Simulation summary

* FeCo2(11-20) (P-3m1, no. 164), 4.9 Å film: PBEsol largest local spin magnetic moment μ_spin 2.892 μB
* NiNbO4(001) (P2/c, no. 13), 7.5 Å film: r²SCAN largest local spin magnetic moment μ_spin 0.889 μB
* Na2Mn2AsSb (P4mm): PBEsol+U largest local spin magnetic moment μ_spin 4.239 μB
* indium(III) sulfide (R-3c, no. 167), point defect Cd_In, 1 in 12: PBE largest local spin magnetic moment μ_spin 0.080 μB
* gadolinia, thin film exposing the (0001) face, about 12 Å thick, with Se for the outermost O: PBEsol largest local spin magnetic moment μ_spin 6.777 μB
* lithium nitride (P6/mmm, no. 191), neutral point defect V_Li (6-fold site), 32-atom cell: r²SCAN largest local spin magnetic moment μ_spin 0.322 μB
* CdBe4S3Se2 (R3m, no. 160), neutral point defect Be_S (site 1 of 3), 40-atom cell: r2SCAN+D3(BJ)-ATM largest local spin magnetic moment μ_spin 0.387 μB
* ilmenite NiTiO3 (R-3), (0001) surface, 9.0 Å film: PBEsol largest local spin magnetic moment μ_spin 1.447 μB
* Rb2MnS2 (Ibam, no. 72): LDA+U largest local spin magnetic moment μ_spin 4.443 μB
* chromium(II) fluoride (P21/c, no. 14): PBE+U largest local spin magnetic moment μ_spin 3.789 μB [expt.: ordered moment 3.96 μB (for Cr, 4.2 K)]
* RbMnSb (P4/nmm), under -1.5% of biaxial strain in the (001) plane (on the ordered crystal's own axes): BLYP largest local spin magnetic moment μ_spin 3.780 μB [expt.: unstrained RbMnSb (P4/nmm): ordered moment 4.22 μB (for Mn, at 9.9 K, by neutron diffraction)]
* MnBi2Te4 (R-3m), sheet, 2 layers: LDA largest local spin magnetic moment μ_spin 4.409 μB